Calculated properties

Within r2SCAN, Mg2NiPd3Al2 (I4mm) is found to have a near-Fermi-level density of states (DOS, window half-width ≈ 0.4 eV) of 0.386 states/eV per atom, a frequency of the highest optical mode at Γ in the computed cell of 320.4 cm-1 and an energy of mixing ΔE<sub>mix</sub> (reference states: MgNi<sub>2</sub>Al and MgPd<sub>2</sub>Al, both in space group P4/mmm) of 13.27 meV/atom.

Within rVV10, Ta<sub>2</sub>O<sub>5</sub> (tantalum pentoxide) (C2/m, No. 12) (under biaxial strain of +2% in the (100) plane, other dimensions fixed) is found to have a theoretical lowest direct bandgap of 3.340 eV. In experiments on unstrained Ta2O5 (Amm2), the band gap is 4.0 eV (powder, diffuse reflectance).

In4NP2As (R3m) (at 4 GPa) was studied in PBEsol, where its lowest optical phonon frequency at Γ (imaginary shown as negative) equals 30.36 cm-1.

FeCo2Ga (Fm-3m) (-1.5% uniaxial strain along [111]) was studied in r2SCAN, where its lowest optical phonon frequency at Γ (imaginary shown as negative) equals 225.3 cm-1.

MgO<sub>2</sub> (magnesium peroxide) (Pa-3, No. 205) (under biaxial strain of -0.5% in the (001) plane) was studied in PBEsol, where its ε<sub>s</sub> equals 6.4.

CsPbBr<sub>3</sub> (cesium lead bromide) (R-3c, No. 167) was studied in PBEsol+D3(BJ), where its mean atomic volume equals 37.5 A^3/atom. In the lab, CsPbBr3 (Pnma) shows a volume of 39.66 Å³/atom (293 K, diffraction).

Within HSE12s, Mo<sub>3</sub>B<sub>4</sub> (Immm, No. 71) is found to have a mean atomic volume of 9.4 A^3/atom.

Within PBEsol, BaZn<sub>2</sub>Ni (R-3m, No. 166) is found to have an elastic-constant Debye temperature T<sub>D</sub> of 202.8 K.

Al<sub>4</sub>NAs<sub>2</sub>Sb (I-4, No. 82) was studied in SevenNet-l3i5+D3(BJ) (machine-learned potential), where its Hill-averaged shear modulus G<sub>H</sub> equals 31.42 GPa, its polycrystalline Young's modulus (Hill) equals 85.08 GPa, its elastic stiffness coefficient c<sub>11</sub> equals 122.7 GPa, its elastic stiffness coefficient c<sub>12</sub> equals 79.14 GPa, its elastic stiffness coefficient c<sub>13</sub> equals 85.85 GPa and its elastic stiffness coefficient c<sub>33</sub> equals 128.8 GPa.

h-magnesium oxide (under biaxial strain of -0.75% in the (11-20) plane) was studied in PBEsol, where its mean atomic volume equals 11.0 A^3/atom. Experiment gives unstrained MgO (Fm-3m) a volume of 9.35 Å³/atom (300 K, diffraction).

PbTe (lead telluride) (P6<sub>3</sub>/mmc, No. 194) (under biaxial strain of +2.4% in the (11-20) plane) was studied in MACE-MPA-0 (machine-learned potential), where its strain energy equals 7.592 meV/atom and its avg. in-plane stress (+ = tension) equals 1.383 GPa.

LiNbRhTl (F-43m, No. 216) was studied in MS1, where its harmonic average of the effective mass of holes over crystal directions equals 0.341 m_0.

BaMgPO4F (C2/c) was studied in HSE06, where its enthalpy of formation equals -3.05 eV per atom.

Within HSE06+D3, C<sub>5</sub>N<sub>4</sub> (R3c, No. 161) (at 2 GPa) is found to have a theoretical lowest direct bandgap of 7.231 eV.

MgLu<sub>2</sub>GeO<sub>6</sub> (R3, No. 146) (lattice parameters set to MgIn<sub>2</sub>GeO<sub>6</sub> values) was studied in HSE06, where its theoretical VBM–CBM gap equals 6.08 eV.

CuPt<sub>4</sub> (I4/m, No. 87) (under biaxial strain of +0.8% in the (001) plane) was studied in HSE06, where its near-Fermi-level density of states (DOS, window half-width ≈ 0.2 eV) equals 0.616 states/eV per atom, its strain energy equals 0.889 meV/atom and its avg. in-plane stress (+ = tension) equals 1.361 GPa.

Within PBEsol, Zr<sub>8</sub>Co<sub>2</sub>NiPd (P422, No. 89) is found to have a lowest optical phonon frequency at Γ (imaginary shown as negative) of 77.91 cm-1.

Within r2SCAN, ordered Cd<sub>0.25</sub>Zn<sub>0.75</sub>Se (R3m, No. 160) (under biaxial strain of -2.4% in the (11-20) plane) is found to have a lowest optical phonon frequency at Γ (imaginary shown as negative) of 30.74 cm-1.

BaRhCoP2 (I-4m2) (on the lattice of BaRhCoAs2) was studied in LDA, where its near-Fermi-level density of states (DOS, window half-width ≈ 0.2 eV) equals 0.884 states/eV per atom, its spin polarization near the Fermi level equals 11.84 % and its highest spin magnetic moment among all atomic sites equals 0.412 Bohr magnetons.

Na2ScInCl6 (R3) was studied in PET-OMat-S (machine-learned potential), where its mean atomic volume equals 28.3 A^3/atom.

Within HSE12s, Sc6TaSbO2 (Fm-3m) is found to have a theoretical VBM–CBM gap of 0.00 eV.

Within r2SCAN, Ba<sub>2</sub>SrCu<sub>3</sub>O<sub>6</sub> (C2/m, No. 12) (under biaxial strain of +0.8% in the (100) plane) is found to have a strain energy of 1.345 meV/atom and an avg. in-plane stress (+ = tension) of 1.848 GPa.

Within PET-OMAD-S (machine-learned potential), Ga4AlAs5 (I-4m2) (remark: without LO-TO splitting) is found to have a highest phonon wavenumber at q = 0 (without LO–TO splitting) of 371 cm-1.

CuSbS<sub>4</sub> (C2/c, No. 15) was studied in HSE06+D3(BJ), where its harmonic average of the effective mass of holes over crystal directions equals 1.046 m_0, its Hill-averaged shear modulus G<sub>H</sub> equals 10.52 GPa, its polycrystalline Young's modulus (Hill) equals 27.19 GPa, its frequency of the highest optical mode at Γ in the computed cell equals 439.2 cm-1 and its ν (Hill average) equals 0.293.

In<sub>2</sub>Ga<sub>3</sub>BP<sub>6</sub> (Pmm2, No. 25) was studied in PBEsol (remark: without LO-TO splitting), where its highest phonon wavenumber at q = 0 (without LO–TO splitting) equals 602 cm-1.

NbWSSe3 (P3m1) (at 8 GPa) was studied in GFN1-xTB (tight binding), where its mean atomic volume equals 16.0 A^3/atom.

H<sub>2</sub>InI<sub>3</sub>Br<sub>2</sub> (P1, No. 1) was studied in HSE06+D3(BJ), where its enthalpy of formation equals -0.62 eV per atom.

BeMg<sub>4</sub>Se<sub>5</sub> (I-4, No. 82) (lattice parameters set to BeCd<sub>4</sub>Se<sub>5</sub> values) was studied in r2SCAN, where its avg. NN distance r<sub>NN</sub> equals 2.470 Å and its average Mg-site bond length (4 nearest neighbors) equals 2.631 Å.

Within r2SCAN, TiV<sub>2</sub>Sb (P4<sub>2</sub>/mmc, No. 131) is found to have a mean atomic volume of 15.6 A^3/atom.

Ag<sub>2</sub>P<sub>2</sub>O<sub>7</sub> (C2/m, No. 12) was studied in HSE06, where its enthalpy of formation equals -1.40 eV per atom.

KLiPdCl<sub>6</sub> (P312, No. 149) was studied in r2SCAN+D3(BJ), where its ε<sub>s</sub> equals 5.7.

NbTi<sub>3</sub>N<sub>4</sub> (Pmmm, No. 47) (lattice parameters set to HfTi<sub>3</sub>N<sub>4</sub> values) was studied in PBEsol+SOC, where its near-Fermi-level density of states (DOS, window half-width ≈ 0.2 eV) equals 0.429 states/eV per atom.